C (space group #141), under -1% of biaxial strain in the (001) plane; HSE06@PBE; theoretical largest gap near EF 5.213 eV; theoretical electronic gap between occupied and empty levels 5.213 eV; vs expt.: unstrained C (diamond): band gap = 5.5 eV (indirect, CVD diamond, EELS)
rock-salt LiBr (space group Fm-3m); HSE06@PBE; theoretical largest gap near EF 6.123 eV; theoretical electronic gap between occupied and empty levels 6.123 eV; vs expt.: band gap = 7.6 eV (NaCl structure)
GaAlB3N5 (space group R3m); HSE; theoretical largest gap near EF 3.586 eV; theoretical electronic gap between occupied and empty levels 3.586 eV
Ga2Al2P3As (space group #6), lead substituting for gallium (Pb(Ga)) (next to 2 As and 2 P), under +3.6% of biaxial strain in the (100) plane ({0001} on the underlying hexagonal axes), 12.5% Pb; DFT-LDA; theoretical largest gap near EF 0.472 eV; theoretical electronic gap between occupied and empty levels 0.000 eV
Ga3P2Sb (space group I-4m2), neutral Sb-on-P antisite, 30-atom cell; PBE+D3; theoretical largest gap near EF 0.566 eV; theoretical electronic gap between occupied and empty levels 0.566 eV; vs expt.: Ga3P2Sb (alloy, F-43m): band gap = 1.7 eV (film, spectroscopic ellipsometry)
InAl5N6 (space group #8), gallium substituting for aluminum (Ga(Al)) (site 4 of 5), 1 in 10; DFT-LDA; theoretical largest gap near EF 2.598 eV; theoretical electronic gap between occupied and empty levels 2.598 eV
Sn2S3Se (space group P3m1); r2SCANh; theoretical largest gap near EF 1.404 eV; theoretical electronic gap between occupied and empty levels 1.404 eV
GeSi2N4 (space group #6); HSE; theoretical largest gap near EF 5.165 eV; theoretical electronic gap between occupied and empty levels 5.165 eV
Ge3Si3N8 (space group #146); GGA-PBE; theoretical largest gap near EF 3.114 eV; theoretical electronic gap between occupied and empty levels 3.114 eV
CsK3Br4 (space group Im-3m); HSE06@PBE; theoretical largest gap near EF 4.902 eV; theoretical electronic gap between occupied and empty levels 4.902 eV
γ-In2Se3 (space group #169), cadmium substituting for indium (Cd(In)) (5-fold site), 1 in 12; r²SCAN; theoretical largest gap near EF 1.398 eV; theoretical electronic gap between occupied and empty levels 0.000 eV; vs expt.: undoped In2Se3 (γ, P61): band gap = 1.81 eV
HfO2 (space group P42/nmc), Cu substituting for Hf, 1 in 8; AM05+U; theoretical largest gap near EF 3.704 eV; theoretical electronic gap between occupied and empty levels 0.265 eV; vs expt.: HfO2 (phase not stated): band gap = 6.0 eV (gate dielectric)
HfZrS4, sheet; GGA-PBE; theoretical largest gap near EF 1.198 eV; theoretical electronic gap between occupied and empty levels 1.198 eV
Pb2HfTiO6 (space group #6); GGA-PBE; theoretical largest gap near EF 2.359 eV; theoretical electronic gap between occupied and empty levels 2.359 eV
t-ZrO2; HSE; theoretical largest gap near EF 5.730 eV; theoretical electronic gap between occupied and empty levels 5.730 eV; vs expt.: band gap = 5.8 eV (tetragonal)
MgZn5O6 (space group P3m1), neutral Li interstitial, 36-atom cell; GGA-PBEsol (remark: doubtful); theoretical largest gap near EF 0.808 eV
GaSc3N4 (space group #47); GGA-PBEsol; theoretical largest gap near EF 0.385 eV; theoretical electronic gap between occupied and empty levels 0.385 eV
monoclinic Ga2Se3, neutral gallium-site vacancy (V(Ga)) (site 1 of 2), 30-atom cell; AM05 (remark: doubtful: the moment doesn't fit the electron count, so bands are partly filled on this k-mesh); theoretical largest gap near EF 1.085 eV; theoretical electronic gap between occupied and empty levels 0.000 eV; vs expt.: undoped Ga2Se3 (β, Cc): band gap = 2.04 eV (77 K, indirect, electroabsorption)
hexagonal CdS, manganese substituting for cadmium (Mn(Cd)), 1 in 18; HSE; theoretical largest gap near EF 2.154 eV; theoretical electronic gap between occupied and empty levels 2.154 eV; total magnetic moment per cell 5 μB; maximum spin magnetic moment on a single atom 4.447 μB; vs expt.: undoped CdS (P63mc): band gap = 2.41 eV
HfZr3S8 (space group #1); GGA-PBEsol; theoretical largest gap near EF 0.835 eV; theoretical electronic gap between occupied and empty levels 0.835 eV
Zn6SSe5 (space group #156), neutral native zinc interstitial (Zn(i)), 48-atom cell; DFT-LDA (remark: doubtful); theoretical largest gap near EF 0.301 eV
GeSi5N8 (space group Pm), O substituting for N (site 8 of 8), 1 in 24; r²SCAN; theoretical largest gap near EF 4.021 eV; theoretical electronic gap between occupied and empty levels 0.000 eV
NaBiF4 (space group #166); r²SCAN; theoretical largest gap near EF 5.016 eV; theoretical electronic gap between occupied and empty levels 5.016 eV
Mn2V2O7 (space group C2/m); PBE0; theoretical largest gap near EF 1.648 eV; theoretical electronic gap between occupied and empty levels 1.648 eV; maximum spin magnetic moment on a single atom 3.975 μB; vs expt.: band gap = 1.75 eV (beta, monoclinic thortveitite-like, powder, UV-vis diffuse reflectance); Mn2V2O7 (alpha, triclinic, P-1): ordered moment = 5.19 μB (single crystal, for Mn, 4 K, single-crystal neutron diffraction refinement)
anatase-type SnO2 (space group #141); GGA-PBE; theoretical largest gap near EF 1.275 eV; theoretical electronic gap between occupied and empty levels 1.275 eV; vs expt.: SnO2 (P42/mnm): band gap = 3.64 eV
K2Se3 (space group #9), neutral selenium-site vacancy (V(Se)) (7-fold site), 30-atom cell; DFT-LDA; theoretical largest gap near EF 0.678 eV; theoretical electronic gap between occupied and empty levels 0.678 eV
2H-WSSe, neutral selenium-site vacancy (V(Se)), 24-atom cell; r²SCAN; theoretical largest gap near EF 0.491 eV; theoretical electronic gap between occupied and empty levels 0.491 eV; vs expt.: WSSe (P3m1): optical gap = 1.84 eV (film, 1 layer, photoluminescence band centre)
In7Te10 (space group R32), I substituting for Te (site 2 of 5), 1 in 20; AM05; theoretical largest gap near EF 0.698 eV; theoretical electronic gap between occupied and empty levels 0.000 eV
ZrSe2 (space group #29), hafnium substituting for zirconium (Hf(Zr)), 1 in 8; GGA-PBEsol; theoretical largest gap near EF 0.477 eV; theoretical electronic gap between occupied and empty levels 0.477 eV; vs expt.: undoped ZrSe2 (1T, P-3m1): band gap = 1.2 eV
HfSi5N8 (space group I-4), neutral N interstitial, 28-atom cell; GGA-PBEsol; theoretical largest gap near EF 1.785 eV; theoretical electronic gap between occupied and empty levels 0.166 eV
cinnabar HgTe (space group P3121); HSE06@PBE; theoretical largest gap near EF 0.802 eV; theoretical electronic gap between occupied and empty levels 0.802 eV; vs expt.: HgTe (F-43m): band gap = 0 eV (a semimetal, at an unstated temperature)
Mg3CdF8 (space group #47), neutral fluorine-site vacancy (V(F)) (site 2 of 4), 36-atom cell; GGA-PBE; theoretical largest gap near EF 4.338 eV; theoretical electronic gap between occupied and empty levels 0.000 eV